BeGa2GeN4 (I-42m) was studied in Slack's formula on r2SCAN+rVV10's elastic constants, where its lattice thermal conductivity at 300 K from the Slack model equals 35.7 W/m·K.
Within HSE, AlVO4 (Cmcm) is found to have a theoretical smallest valence-to-conduction band separation at the same k-point of 4.75 eV.
Mg2Ni9Ga8 (P6/mmm) was studied in phonons alone in r2SCAN, at 300 K, where its r2SCAN electron mean free path at 300 K equals 20.0 nm.
Al4Si3O12 (I4122) was studied in r²SCAN, where its phononic thermal conductivity κ_ph parallel to the crystallographic a axis at 300 K from the BTE at the r2SCAN level equals 11.35 W/m·K, its BTE-calculated b-direction phonon thermal conductivity κ_ph at 300 K in r2SCAN equals 11.35 W/m·K, its κ_L,c(300 K) from DFT (r2SCAN) + phonon BTE equals 8.85 W/m·K, its MFP below which phonons contribute 50% of κ_lat at 300 K (r²SCAN, BTE) equals 53.7 nm, its directionally averaged lattice thermal conductivity κ_l at 300 K for a monoisotopic composition (Peierls–Boltzmann equation, r2SCAN) equals 10.53 W/m·K and its four-phonon contribution to the total scattering rate of heat-carrying phonons at 300 K (BTE, r2SCAN) equals 2.2 %.
Within HSE, AlAsTe (Pnma) is found to have a theoretical bandgap energy of 1.17 eV.
Tl2InAlTe4 (P4/nbm) was studied in r2SCAN+rVV10, where its theoretical density equals 6.88 g cm⁻³, its energy above the convex hull of competing phases equals 6 meV per atom and its crystal binding energy relative to isolated atoms equals 3.15 eV atom⁻¹.
Within r²SCAN, PbPtS (P213) is found to have an energy above the convex hull of competing phases of 54 meV per atom.
Within r2SCAN with the coupling to phonons, Y3InO (Pm-3m) (spin-orbit: if heavy) is found to have a Sommerfeld constant from r2SCAN with any spin-orbit coupling correction included of 9.64 mJ/(mol K²).
Within r²SCAN, LaSbSiO6 (P21/m) is found to have a theoretical bandgap energy of 3.46 eV.
Within Boltzmann equation in r2SCAN, Na3CaCrRe3B8P16 (R3m) (temperature: 300) is found to have an average κ_L at 300 K (BTE, r2SCAN) of 15.92 W/m·K, a smallest principal value of the lattice thermal conductivity tensor at 300 K calculated with the r²SCAN functional of 4.28 W/m·K, a lattice thermal conductivity anisotropy κ_max/κ_min at 300 K (r2SCAN) of 5.1 and a mean relative phonon linewidth at 300 K (r2SCAN) of 0.4 %.
Within r²SCAN, Pt2HfO6 (P42/mnm) is found to have a net magnetization of 0.00 μB per atom.
Within r2SCAN+U, Mn2PtO6 (Pnnm) is found to have a modulus of rigidity of 107 GPa and a Young's modulus (Y) of 279 GPa.
CsInSb4 (Fdd2) was studied in r²SCAN, where its net magnetization equals 0.00 μB per atom.
The (010) surface of CsLiGa2Se2Cl4 (P1) was studied in r²SCAN, where its surface energy γ equals 0.18 J/m^2.
Within HSE, VCr2MnAl (R3m) is found to have a theoretical bandgap energy of 0.48 eV.
TiBeB (P63/mmc) was studied in r²SCAN, where its theoretical density equals 3.87 g cm⁻³, its energy above the convex hull of competing phases equals 97 meV per atom, its crystal binding energy relative to isolated atoms equals 5.48 eV atom⁻¹ and its D(E_F) equals 0.44 per eV per atom.
Within Boltzmann equation in r2SCAN, Cs4GaAlSb2Te2 (C2) (temperature: 300) is found to have a r2SCAN direction-averaged lattice thermal conductivity κ_L at 300 K of 0.62 W/m·K, a lowest principal lattice thermal conductivity at 300 K from the phonon Boltzmann equation with r2SCAN force constants of 0.36 W/m·K, a κ_L,max/κ_L,min at 300 K (r2SCAN, BTE) of 2.90, an average frequency-normalised phonon linewidth at 300 K (Boltzmann transport, r2SCAN) of 4.03 % and a r2SCAN BTE coherent share of κ_lat at 300 K of 10.88 %.
Within Boltzmann equation in PET-MAD, on a structure that the potential relaxed and DFT didn't, CsCu3O2 (P-3m1) (temperature: 300) is found to have a wave-like tunneling fraction of κ_L at 300 K from the Boltzmann transport equation with a machine learning potential of 11.00 %, a proportion of heat-carrying phonon scattering due to 4-phonon interactions at 300 K (Peierls-Boltzmann equation, machine-learning force field) of 18.6 %, a phonon mean free path at 50% cumulative lattice thermal conductivity at 300 K (BTE, machine-learning potential) of 3.2 nm, a lattice thermal conductivity along the a axis at 300 K from the Boltzmann transport equation with a machine learning interatomic potential of 1.49 W/m·K, a bb component of the lattice thermal conductivity tensor at 300 K (BTE with MLIP force constants) of 1.49 W/m·K and a c-axis phonon thermal conductivity κ_ph at T = 300 K (Boltzmann transport equation, MLFF) of 0.58 W/m·K.
Within r2SCAN+rVV10, NaLiTiOF4 (Pnma) is found to have a theoretical bandgap energy of 4.66 eV.
NaLi2In3Se3S3 (P31m) was studied in r2SCAN+rVV10, where its theoretical density equals 4.73 g cm⁻³, its energy above the convex hull of competing phases equals 52 meV per atom and its crystal binding energy relative to isolated atoms equals 3.49 eV atom⁻¹.
Mo2O3(PO4)2 (Fmm2) was studied in r2SCAN+U, where its mean atomic volume equals 13.7 Å3/atom. When Mo2O3(PO4)2 (Pnma) is measured, the volume is 13.79 Å³/atom (diffraction).
Within r²SCAN, LiTiO2 (I41/amd) is found to have a resistivity–MFP product of 22.0 10⁻¹⁶ Ω m², a ρλ along the best axis of 17.6 10⁻¹⁶ Ω m², a ρ × λ (worst-case axis) of 44.2 10⁻¹⁶ Ω m² and a spin polarization P of the electric current (P < 0 for minority spin) of 0.00 %.
Cs2Pd3PtSe6 (R-3m) was studied in r2SCAN+rVV10, where its enthalpy of formation equals -0.75 eV atom⁻¹.
Within r2SCAN+rVV10, CuGaGe2N4 (I-4) is found to have an incompressibility of 202 GPa.
Within G0W0 with spin-orbit coupling, Sr2Ga2O5 (Pbca) is found to have a theoretical bandgap energy of 5.70 eV.
Within r²SCAN, DyZrNS2 (C2/m) is found to have a mean atomic volume of 19.5 Å3/atom.
Within r²SCAN, Sc3Ge2SbTe8 (C2/m) is found to have a theoretical density of 5.58 g cm⁻³, an energy above the convex hull of competing phases of 79 meV per atom and a crystal binding energy relative to isolated atoms of 3.63 eV atom⁻¹.
Ca6N3IBr2 (P-3m1) was studied in MPB, on r2SCAN with the gap of HSE06, where its min. wavelength for anomalous dispersion (negative β_2) in a waveguide equals 760 nm.
La3Ti2Ge4N11 (P4bm) was studied in r²SCAN, where its theoretical bandgap energy equals 2.76 eV.
Within r2SCAN+U with independent particles and r2SCAN+U's gap, at long wavelengths, SnWO4 (P2/c) is found to have a long-wavelength birefringence in the independent-particle approximation of 0.244 and an independent-particle refractive index in the long-wavelength limit of 2.29.
Rb7Na3Er4(IO3)F21 (R3m) was studied in r2SCAN+rVV10 (remark: 4f moments left out), where its net magnetization equals 0.00 μB per atom.
Within r²SCAN, LiAlSiAs2 (R3m) is found to have a mean atomic volume of 20.9 Å3/atom.